DFT results

CdAl4As4Se [R3m], S substituting for As (site 1 of 4), 1 in 16 by HSE => computed largest gap near E$_F$ 1.916 eV, computed E$_{gap}$ (HOMO-LUMO) 0.000 eV
Na4RuH6 [R-3c], Rh substituting for Ru, 1 in 4 by r²SCAN => computed largest gap near E$_F$ 1.942 eV, computed E$_{gap}$ (HOMO-LUMO) 0.000 eV
Li$_2$B$_2$S$_5$ [Cmcm], C substituting for B (C$_{B}$), substituted fraction x = 1/8 by r2SCANh => computed largest gap near E$_F$ 1.736 eV, computed E$_{gap}$ (HOMO-LUMO) 1.736 eV, net magnetic moment of the simulation cell (spin only) 1 μB, maximum local spin moment 0.376 μB
MgCd$_3$Zn$_2$O$_6$ (magnesium cadmium zinc oxide) [Cm], neutral O vacancy (V$_{O}$) (site 6 of 6), 24-atom supercell by r²SCAN => computed largest gap near E$_F$ 1.038 eV, computed E$_{gap}$ (HOMO-LUMO) 1.038 eV
cubic SrTiO$_3$ by r²SCAN => computed largest gap near E$_F$ 2.262 eV, computed E$_{gap}$ (HOMO-LUMO) 2.262 eV; vs expt.: band gap 3.2 eV (cubic perovskite)
Ba$_5$In$_4$S$_7$Te$_4$ [Imm2], Sr substituting for Ba (Sr$_{Ba}$) (site 1 of 3), dopant: Sr, 10% by HSE => computed largest gap near E$_F$ 2.100 eV, computed E$_{gap}$ (HOMO-LUMO) 2.100 eV; vs expt.: undoped Ba5In4S7Te4 (Imm2): band gap 2.13 eV (optical absorption edge)
BaSrSi (barium strontium silicide) [Pnma], Ca substituting for Ba (Ca$_{Ba}$), substituted fraction x = 1/8 by PBE0 => computed largest gap near E$_F$ 1.010 eV, computed E$_{gap}$ (HOMO-LUMO) 1.010 eV
RaSr$_2$S$_3$ (radium strontium sulfide) [P$\bar{3}$m1], neutral Sr-on-Ra antisite defect (Sr$_{Ra}$), 24-atom supercell by MGGAC => computed largest gap near E$_F$ 3.143 eV, computed E$_{gap}$ (HOMO-LUMO) 3.143 eV
Ba$_3$Mg$_2$Cu$_2$Sb$_4$ (barium magnesium copper antimonide) [P$\bar{3}$m1] by SCAN+rVV10 => computed largest gap near E$_F$ 0.305 eV, computed E$_{gap}$ (HOMO-LUMO) 0.305 eV
cubic Na3PSe4 [I-43m] by HSE => computed largest gap near E$_F$ 2.179 eV, computed E$_{gap}$ (HOMO-LUMO) 2.179 eV
ordered AlAs$_{0.4}$Sb$_{0.6}$ [Cm] by GGA-PBEsol => computed largest gap near E$_F$ 1.006 eV, computed E$_{gap}$ (HOMO-LUMO) 1.006 eV
Ba3La4O9 [R3], Y substituting for La (site 4 of 4), 1 in 8 by r2SCAN+SOC => computed largest gap near E$_F$ 3.336 eV, computed E$_{gap}$ (HOMO-LUMO) 3.336 eV